{"formula": "Hg2Be2SeTe3", "sg": "P3m1", "case": "+2.4% biaxial strain in the (10-10) plane, other dimensions held", "xc": "HSEsol", "calculated band-gap energy [eV]": 0.2}
{"formula": "FePt2Rh", "sg": "I-4m2", "xc": "HSE06 hybrid DFT", "calculated band-gap energy [eV]": 0.0}
{"formula": "β-indium monoselenide", "xc": "SCAN", "calculated band-gap energy [eV]": 0.7, "expt.": "band gap = 1.34 eV (as the energy of the lowest free exciton, at 17 K, by optical absorption, on a single crystal)"}
{"formula": "C6Br6", "sg": "P21/c", "case": "-1.5% biaxial strain in the (100) plane", "xc": "r2SCAN50", "calculated band-gap energy [eV]": 6.2}
{"formula": "tungsten mononitride", "sg": "Pnma", "xc": "HSE06 hybrid DFT", "calculated band-gap energy [eV]": 0.0}
{"formula": "HfTa2W8", "sg": "C2/m", "case": "+0.75% uniaxial strain along [001]", "xc": "r2SCAN meta-GGA", "calculated band-gap energy [eV]": 0.0}
{"formula": "PSiF7", "sg": "P-1", "xc": "HSE06 hybrid DFT", "calculated band-gap energy [eV]": 5.1}
{"formula": "Mg4SSe2Te", "sg": "C2", "xc": "HSE06 hybrid DFT", "calculated band-gap energy [eV]": 3.2}
{"formula": "CoNiCu4Al4", "sg": "Cm", "case": "at 4.5 GPa", "xc": "r2SCAN meta-GGA", "calculated band-gap energy [eV]": 0.0}
{"formula": "Ta6NbWC4N4", "sg": "Fmm2", "xc": "HSE06 hybrid DFT", "calculated band-gap energy [eV]": 0.0}
{"formula": "Ca4HfZr3S12", "sg": "Pm", "xc": "r2SCAN meta-GGA", "calculated band-gap energy [eV]": 1.0}
{"formula": "Hf2FePtSb2", "sg": "I-42d", "case": "+2.4% biaxial strain in the (001) plane", "xc": "HSE06 hybrid DFT", "calculated band-gap energy [eV]": 1.5}
{"formula": "PdFeO2", "sg": "R-3m", "case": "on the lattice of PdCoO2", "xc": "HSE06 hybrid DFT", "calculated band-gap energy [eV]": 0.0}
{"formula": "Ga2AsSb", "sg": "Amm2", "xc": "r2SCAN meta-GGA", "calculated band-gap energy [eV]": 0.0, "expt.": "GaAs0.5Sb0.5 (alloy, F-43m): band gap = 0.81 eV"}
{"formula": "Cd4Zn4Se7Te", "sg": "Pmm2", "case": "+4.5% shear strain between [001] and [100]", "xc": "evGW@r2SCAN", "calculated band-gap energy [eV]": 1.6}
{"formula": "Zn4SnGeO8", "sg": "C2/m", "xc": "HSE06 hybrid DFT", "calculated band-gap energy [eV]": 3.0}
{"formula": "CdZn5SSe5", "sg": "P3m1", "case": "-1.6% uniaxial strain along [11-20]", "xc": "DFT (PBEsol)", "calculated band-gap energy [eV]": 1.1}
{"formula": "CaAgTeCl", "sg": "R-3m", "xc": "HSE06+D3", "calculated band-gap energy [eV]": 2.6}
{"formula": "C4H7N3Se2", "sg": "P21/c", "xc": "HSE06+D3", "remark": "doubtful: the cells may differ in a second way, such as a distortion that only some of them made, so their differences needn't come from the stated change", "calculated band-gap energy [eV]": 1.9}
{"formula": "Cs2SiF6", "sg": "Fm-3m", "xc": "GW (G0W0 from PBE)", "calculated band-gap energy [eV]": 11.0}
{"formula": "C18H12F4", "sg": "P-1", "xc": "TASK", "calculated band-gap energy [eV]": 2.0}
{"formula": "Ag2AlGaO4", "sg": "P2/m", "xc": "DFT (PBEsol)", "calculated band-gap energy [eV]": 1.1}
{"formula": "hexagonal zinc(II) selenide", "case": "+3% uniaxial strain along [11-20], other dimensions held", "xc": "r2SCANh", "calculated band-gap energy [eV]": 2.3, "expt.": "unstrained ZnSe (wurtzite, P63mc): band gap = 2.8 eV (300 K, direct)"}
{"formula": "Au2GaSe3", "sg": "Cc", "xc": "N12", "calculated band-gap energy [eV]": 0.0}
{"formula": "Bi2S3O10", "sg": "C2/c", "case": "on the lattice of Bi2Se3O10", "xc": "HSE06 hybrid DFT", "calculated band-gap energy [eV]": 4.8}
{"formula": "Y5NiS4", "sg": "I4/m", "xc": "DFT (PBEsol)", "calculated band-gap energy [eV]": 0.0}
{"formula": "HfNb3O8", "sg": "R-3m", "case": "-1% biaxial strain in the (0001) plane", "xc": "HSE06 hybrid DFT", "calculated band-gap energy [eV]": 0.0}
{"formula": "Cu3SiTe4", "sg": "I-42m", "xc": "TM", "calculated band-gap energy [eV]": 0.0}
{"formula": "TiZr3SiGe", "sg": "P-6m2", "xc": "mBEEF", "calculated band-gap energy [eV]": 0.0}
{"formula": "Ca6In2O", "sg": "Fm-3m", "case": "-1% biaxial strain in the (110) plane", "xc": "r2SCAN+D3(BJ)-ATM", "calculated band-gap energy [eV]": 0.0}
{"formula": "Mg3Pb3Se5Te", "sg": "P3m1", "xc": "PBEsol0", "calculated band-gap energy [eV]": 2.0}
{"formula": "UCuAs2", "sg": "P4/nmm", "xc": "PBEsol+SOC", "calculated band-gap energy [eV]": 0.0}